First-principles data

SiTeY2 (I41/amd, #141) | r2SCAN meta-GGA | ΔEf: -1.25 eV per atom
B20 osmium monosilicide | r2SCAN+rVV10 | volume per atom: 13.4 Å³ per atom [measured: volume 13.22 Å³/atom (diffraction)]
BiCa2O6P (Cmc21, #36) | r2SCAN meta-GGA | net magnetic moment μ: 0.00 μB/atom
double perovskite Ho2MnNiO6 | r2SCAN+U | shear modulus μ: 95 GPa | Young's modulus E: 246 GPa
L12 Mn3Sb | r2SCAN meta-GGA | net magnetic moment μ: 0.80 μB/atom
cadmium aluminum bismuth telluride CdAlBiTe (R3m, #160) | HSE06 hybrid DFT | theoretical Eg^dir: 0.58 eV | theoretical Eg^SOC: 0.00 eV | ρ: 5.90 g/cc | decomposition energy ΔEd (compound minus competing phases): 4 meV per atom
rubidium metatitanate (Cmcm, #63) | r2SCAN+rVV10 | ΔEf: -2.68 eV per atom
spinel ZnIn2O4 (Fd-3m) | r2SCANh | ΔEf: -1.77 eV per atom
Ti-Zn-Ga compound Ti4ZnGa3 (Fmmm, #69) | r2SCAN meta-GGA | K0: 127 GPa
Na-La-Ni compound NaLaNi (P-3m1, #164) | r2SCAN meta-GGA | ρ: 3.89 g/cc | decomposition energy ΔEd (compound minus competing phases): 30 meV per atom | E_coh: 3.37 eV per atom | total density of states (TDOS) at EF: 0.80 per eV per atom
holmium silver telluride HoAgTe2 (P-421m, #113) | DD-RSH-CAM (remark: 4f levels left out) | theoretical E_gap: 1.47 eV
MgAl2O4 (P21/c) | r2SCAN meta-GGA | K0: 107 GPa [measured: MgAl2O4 (spinel, Fd-3m): bulk modulus 196 GPa]